Simulation summary

| compound | symmetry | method | result | observed |
|---|---|---|---|---|
| Ni5As | C2/m, No. 12 | r2SCAN meta-GGA | highest spin moment in any atom-centred sphere 0.53 μB | - |
| LaCr4Al8 | I4/mmm, No. 139 | r2SCAN meta-GGA | highest spin moment in any atom-centred sphere 3.02 μB; total energy of the lowest non-AM ordering minus that of the lowest AM ordering -191 meV per magnetic atom | - |
| CsMn(SeO4)2 | C2/m | r2SCAN meta-GGA | highest spin moment in any atom-centred sphere 3.32 μB | - |
| HfMnRuRh | F-43m, No. 216 | r2SCAN meta-GGA | highest spin moment in any atom-centred sphere 3.98 μB | - |
| La5AgZn2 | Ibam, No. 72 | r2SCAN meta-GGA | highest spin moment in any atom-centred sphere 0.06 μB; total energy of the lowest non-AM ordering minus that of the lowest AM ordering -7.2 meV per magnetic atom | - |
| TlBa2YCu2O7 | P4/mmm | r²SCAN+U | highest spin moment in any atom-centred sphere 0.58 μB | ordered moment = 0.52 μB (powder, for Cu, neutron diffraction) |
| Mn2Pd3Pt | Cmmm, No. 65 | r2SCAN meta-GGA | highest spin moment in any atom-centred sphere 4.14 μB | - |
| PuWC2 | Pnma, No. 62 | r2SCAN meta-GGA | highest spin moment in any atom-centred sphere 3.93 μB; total energy of the lowest non-AM ordering minus that of the lowest AM ordering -5.8 meV per magnetic atom | - |
| Ti6CrSn2 | P-62m, No. 189 | r2SCAN meta-GGA | highest spin moment in any atom-centred sphere 2.07 μB | - |
| TlPd2F5 | Imma, No. 74 | r2SCAN meta-GGA | highest spin moment in any atom-centred sphere 1.35 μB; average spin splitting within 1 eV below the valence band maximum 0.047 eV; average spin splitting in the lowest 1 eV of unoccupied states 0.085 eV; total energy of the lowest non-AM ordering minus that of the lowest AM ordering 1.3 meV per magnetic atom | - |
| ordered Cs0.5K0.5MnBr3 | C2/c, No. 15 | r²SCAN+U+rVV10 | highest spin moment in any atom-centred sphere 4.40 μB; total energy of the lowest non-AM ordering minus that of the lowest AM ordering -0.1 meV per magnetic atom | - |
| CoPd2Se2 | Ibam, No. 72 | r2SCAN meta-GGA | highest spin moment in any atom-centred sphere 1.02 μB | - |
| ScTiCo4Al2 | P4/mmm, No. 123 | r2SCAN meta-GGA | highest spin moment in any atom-centred sphere 0.98 μB; total energy of the lowest non-AM ordering minus that of the lowest AM ordering -54 meV per magnetic atom | - |
| Ti2IrAuAl2 | P-6m2, No. 187 | r2SCAN meta-GGA | highest spin moment in any atom-centred sphere 0.44 μB | - |
| NaCuNpSe3 | Cmcm, No. 63 | r2SCAN meta-GGA | highest spin moment in any atom-centred sphere 3.11 μB; total energy of the lowest non-AM ordering minus that of the lowest AM ordering -0.2 meV per magnetic atom | - |
| KHgRuBr6 | P312, No. 149 | r²SCAN+rVV10 | highest spin moment in any atom-centred sphere 0.75 μB | - |
| Fr3CoF6 | P-1, No. 2 | r²SCAN+U | highest spin moment in any atom-centred sphere 3.15 μB | - |
| WFeRu2 | P4/mmm, No. 123 | r2SCAN meta-GGA | highest spin moment in any atom-centred sphere 2.67 μB | - |
| OsBr5 | P-1, No. 2 | r²SCAN+rVV10 | highest spin moment in any atom-centred sphere 1.44 μB | - |
| NbCoB | P-62m, No. 189 | r2SCAN meta-GGA | highest spin moment in any atom-centred sphere 1.21 μB | - |
| UReB4 | Cmmm, No. 65 | r2SCAN meta-GGA | highest spin moment in any atom-centred sphere 1.32 μB | - |
| HfFeB3 | Cmcm | r2SCAN meta-GGA | highest spin moment in any atom-centred sphere 2.14 μB | - |
| K3Fe2Br8 | P-1, No. 2 | r²SCAN+U+rVV10 | highest spin moment in any atom-centred sphere 3.74 μB | - |
| CaTi2O4 | Cmcm, No. 63 | r²SCAN+U | highest spin moment in any atom-centred sphere 0.64 μB; total energy of the lowest non-AM ordering minus that of the lowest AM ordering -94 meV per magnetic atom | - |